According to PBEsol, Cs₃RbK₂Au₃Cl₃ (Cm, monoclinic) has a volume of 38.6 Å³ per atom.
At the HSE06 level, BeHF (I2₁2₁2₁, orthorhombic) shows a volume of 11.0 Å³ per atom.
According to PBEsol, Mg₂CdZnTe₄ (P4̄m2, tetragonal) (at p = 3 GPa) has a volume of 30.2 Å³ per atom.
According to HSEsol, aluminium antimonide (P6₃/mmc, hexagonal) has a volume of 22.7 Å³ per atom. When AlSb (F-43m) is measured, the volume is 28.86 Å³/atom (diffraction).
According to Tersoff (force field), zinc-blende beryllia ((001) plane strained biaxially by +1.5%) has a volume of 7.6 Å³ per atom. As measured, unstrained BeO (P63mc) has a volume of 6.90 Å³/atom (diffraction).
According to HSE12, ZrTi4NbN6 (P3m1) has a volume of 9.9 Å³ per atom.
At the AM05 level, antiperovskite Sr3PbO (Pm-3m) (+2% biaxial strain in the (110) plane) shows a volume of 27.9 Å³ per atom. In the lab, unstrained Sr3PbO (Pm-3m) shows a volume of 27.32 Å³/atom (diffraction).
At the HISS level, NaSrRhF₆ (P312, trigonal) shows a volume of 15.1 Å³ per atom.
According to r2SCAN+D3(BJ), Hf₂TiSe₆ (P3̄m1, trigonal) has a volume of 24.1 Å³ per atom.
At the LAK level, CdHg₃Te₄ (I4̄2m, tetragonal) (at p = 2 GPa) shows a volume of 36.0 Å³ per atom.
According to SevenNet-l3i5 (machine-learned potential), MgLaPd₂Ge₂ (P3̄m1, trigonal) has a volume of 19.6 Å³ per atom.
According to r2SCAN, Sc2InAlN4 (C2/m) has a volume of 11.0 Å³ per atom.
At the r2SCAN level, LuBiV2O8 (I-4) shows a volume of 12.0 Å³ per atom.
According to optB88-vdW, Sr₂IrCu (R3m, rhombohedral) has a volume of 30.1 Å³ per atom.
At the r2SCAN level, InSc₃Ag₂ (P4/mmm, tetragonal) shows a volume of 20.8 Å³ per atom.
At the SevenNet-0 (machine-learned potential) level, InGa5P5Sb (P3m1) shows a volume of 23.0 Å³ per atom.
At the HSE03 level, Sn₅S₂Se₂Te (R3m, rhombohedral) ((101̄0) plane strained biaxially by +2.4%) shows a volume of 28.3 Å³ per atom.
At the PET-OMat-S (machine-learned potential) level, elpasolite Cs₂KAlF₆ shows a volume of 18.4 Å³ per atom.
At the PBEsol level, Ca₂C₄N₄SeS₃ (P1, triclinic) shows a volume of 17.1 Å³ per atom.
At the HSE06 level, CsK₂TlCl₄ (P2/m, monoclinic) ((001) plane strained biaxially by +1.6%) shows a volume of 35.9 Å³ per atom.
At the PBEsol level, Ba2GeSe4 (Ama2) (-2.4% biaxial strain in the (001) plane) shows a volume of 30.4 Å³ per atom. Measurements on unstrained Ba2GeSe4 (P21/m) find a volume of 30.72 Å³/atom (diffraction).
According to PBEsol, Hg₃ZnS₃Se (Pm, monoclinic) has a volume of 24.5 Å³ per atom.
At the HISS+SOC level, Pb₄SSe₂Te (P2/m, monoclinic) ((001) plane strained biaxially by -1.6%) shows a volume of 28.9 Å³ per atom.
According to r2SCAN, CaZnGa2Al (I-4m2) (-1.5% biaxial strain in the (001) plane) has a volume of 18.6 Å³ per atom.
According to HISS, CuIn2BiSe2 (I-4m2) has a volume of 28.5 Å³ per atom.
At the HSEsol level, Mg₂AgAu₄ (I4/mmm, tetragonal) shows a volume of 18.3 Å³ per atom.
According to PET-OMat-S+D3(BJ) (machine-learned potential), InGaSSe (P3m1, trigonal) has a volume of 25.1 Å³ per atom.
At the r2SCAN level, Ti3AuN2 (P63/mmc) shows a volume of 12.1 Å³ per atom.
At the EAM (force field) level, Ta₃WCo₂ (Fmm2, orthorhombic) ((001) plane strained biaxially by +1.5%) shows a volume of 15.6 Å³ per atom.
At the HISS level, Ta₃TiVN₅ (P3m1, trigonal) shows a volume of 9.9 Å³ per atom.
At the r2SCAN+SOC level, RbScSnBr₆ (P312, trigonal) shows a volume of 38.5 Å³ per atom.
At the N12 level, cubic perovskite barium titanium oxide shows a volume of 12.5 Å³ per atom. Experimentally, it has a volume of 12.89 Å³/atom (diffraction).